DFT results

Hf4 Pt1 Rh1 (P4/mmm, tetragonal) | LDA (remark: doubtful: it includes the strain energy of another functional's geometry) | formation energy per atom: -0.7 eV per atom
Li2SnF6 (P-31m) | r2SCAN+D3(BJ)-ATM | formation energy per atom: -3.0 eV per atom
Pt2 Ta1 (Immm, orthorhombic) | rev-vdW-DF2 | formation energy per atom: -0.8 eV per atom
In1 N3 Sc1 Y1 (Imm2, orthorhombic) | PET-OMat-S (machine-learned potential) | formation energy per atom: -1.1 eV per atom
I2 Se1 Sn3 Te1 (Cm, monoclinic) | HSE06 | formation energy per atom: -0.4 eV per atom
Bi4 Se7 Sn1 (P-3m1, trigonal) | r2SCAN (remark: doubtful: it includes the strain energy of another functional's geometry) | formation energy per atom: -0.4 eV per atom
Ti2Ru (Cmcm) | PET-OMAD-S (machine-learned potential) | formation energy per atom: -0.5 eV per atom
ordered Cd0.5Zn0.5S0.5Se0.5 (Pmn2_1, orthorhombic) | LDA (remark: doubtful: it includes the strain energy of another functional's geometry) | formation energy per atom: -0.7 eV per atom
Pb1 Se4 Zn3 (R3m, rhombohedral) | r2SCAN | formation energy per atom: -0.7 eV per atom
Ba2 Bi1 In6 Sb1 (Amm2, orthorhombic) | PET-OMat-S (machine-learned potential) (remark: doubtful: it relaxed to a cell whose proportions differ from the given one's by over 8%) | formation energy per atom: -0.3 eV per atom
K1 Rh1 S2 (P-3m1, trigonal) | r2SCAN | formation energy per atom: -0.9 eV per atom
Pb1 W5 (Cmmm, orthorhombic) | LDA (remark: doubtful: it includes the strain energy of another functional's geometry) | formation energy per atom: 0.5 eV per atom
Mg1 Ni1 Pd1 Sc1 (F-43m, cubic) | HSE06 | formation energy per atom: -0.6 eV per atom
Al1 B1 P1 Sb1 (P3m1, trigonal) | r2SCAN+D3(BJ) | formation energy per atom: -0.2 eV per atom
Ba1 O6 Pd2 Ra1 (P3m1, trigonal) | r2SCAN+D3(BJ) | formation energy per atom: -1.6 eV per atom
Ag2 Ba1 Mg1 Pd2 (P-3m1, trigonal) | rSCAN (remark: doubtful: it includes the strain energy of another functional's geometry) | formation energy per atom: -0.3 eV per atom
Au2 Mg1 S4 Si1 (Pmn2_1, orthorhombic) | r2SCAN | formation energy per atom: -0.7 eV per atom
Pb3GeSi6 (R3m) | PBEsol | formation energy per atom: 0.4 eV per atom
Ga4Al2Sb5As (C222) | PBEsol | formation energy per atom: 0.0 eV per atom
Ge1 Li1 P1 (P3m1, trigonal) | PET-OMat-S+D3(BJ) (machine-learned potential) | formation energy per atom: -0.3 eV per atom
Cd3 Hg1 Mg2 Te6 (P3m1, trigonal) | LDA | formation energy per atom: -0.5 eV per atom
Co1 Pt1 (P4/nmm, tetragonal) | r2SCAN | formation energy per atom: -0.1 eV per atom [expt.: Co1 Pt1 (P4/mmm): formation enthalpy -25 kJ/mol, or -0.13 eV/atom (thermochemical compilation)]
In4AlAsSb4 (R3m) | optB88-vdW (remark: doubtful: it includes the strain energy of another functional's geometry) | formation energy per atom: -0.1 eV per atom
Pt4Mg3In5 (P-43m) | OFR2 | formation energy per atom: -0.6 eV per atom
TaNb3N4 (Cm) | HSE06 | formation energy per atom: -1.3 eV per atom
ordered Ga0.75Al0.25P0.5Sb0.5 (Pmm2, orthorhombic) | HSE06 | formation energy per atom: -0.3 eV per atom
Cu1 Fe2 Ru1 Si4 Sr2 (C222, orthorhombic) | MACE-MPA-0 (machine-learned potential) | formation energy per atom: -0.4 eV per atom
Cd1 Pt5 Sb1 (P4/mmm, tetragonal) | optB86b-vdW | formation energy per atom: -0.2 eV per atom
ordered In0.75Al0.25P0.5Sb0.5 (Pmm2, orthorhombic) | SOGGA | formation energy per atom: -0.1 eV per atom
Be1 Te5 Zn4 (R3m, rhombohedral) | HSE06 (remark: doubtful: it includes the strain energy of another functional's geometry) | formation energy per atom: -0.6 eV per atom
CaCuP (P63/mmc) | r2SCAN | formation energy per atom: -1.0 eV per atom
Ag1 As1 O4 Zn1 (Cmcm, orthorhombic) | HSE06 | formation energy per atom: -1.1 eV per atom